Calculated properties

DFT-PBEsol predicts that CrNi₂Al [P4/mmm] has a magnetic moment of 0.72 μB/atom.

rev-vdW-DF2 predicts that MoSn₂S₂Se₄ [P3m1] has a formation energy of -0.36 eV/atom.

r2SCAN+D3(BJ) predicts that C8H8BrNO2 [P21] (remark: without LO-TO splitting) has a highest zone-center phonon of 3622 cm-1.

DFT-PBEsol gives Ba2Cu2Cr2TeS5 [Pm] a bulk modulus of 59 GPa.

WC gives TiCo₂PdSi₄ [Pm] (remark: doubtful: it includes the strain energy of another functional's geometry) a formation energy of -0.48 eV/atom.

DFT-PBEsol gives Co₉AuSn₂ [P-3m1] a density of states within about 0.4 eV of the Fermi level of 1.360 states/eV per atom, a spin polarisation near the Fermi level of -69.19 % and a largest spin moment on one atom of 1.835 μB.

DFT-PBEsol predicts that PtCo3 [Pm-3m] has a density of 13.18 g/cm³, a mean distance to the nearest neighbour of 2.549 Å, a lattice constant a of 3.605 Å and a mean distance from the Co site to its 12 nearest neighbours of 2.549 Å. Measurements on PtCo3 (Pm-3m) find a = 3.664 Å.

TASK gives β-Al2TiO5 [Cmcm] an electron effective mass of 2.59 m_e.

PET-OMat-S (machine-learned potential) predicts that Lu₃MnFeSb₃O₁₄ [R-3m] (remark: not the ground state) has an elastic constant C44 of 99.12 GPa, a Poisson's ratio (Hill average) of 0.266, a longitudinal speed of sound in a polycrystal of 6.117 km/s, a transverse speed of sound in a polycrystal of 3.455 km/s and an elastic Debye temperature of 495.0 K.

hybrid DFT (HSE06) gives Nb₅W₂ [R-3m] (at the lattice parameters of V₅W₂) a density of states within about 0.2 eV of the Fermi level of 0.610 states/eV per atom.

DFT (r2SCAN) predicts that Al₆P₃AsSb₂ [P3m1] has a formation energy of -0.49 eV/atom.

DFT (LDA) gives BaNiF₆ [R-3m] (+4.5% (0001) biaxial strain) a volume of 13.4 Å³/atom.

rev-vdW-DF2 predicts that Mn₂SSe₂ [R-3m] has a formation energy of -0.47 eV/atom.

DFT-PBEsol predicts that Cs₂KAg₃O₆ [C2/m] has a formation energy of -0.69 eV/atom.

r2SCAN+D3(BJ) gives ordered GaSe₀.₅S₀.₅ [P-6m2] a lowest optical phonon at the zone centre (negative if imaginary) of 20.44 cm⁻¹.

BEEF-vdW gives CoCu₄Al₂ [I4mm] a magnetic moment of 0.24 μB/atom.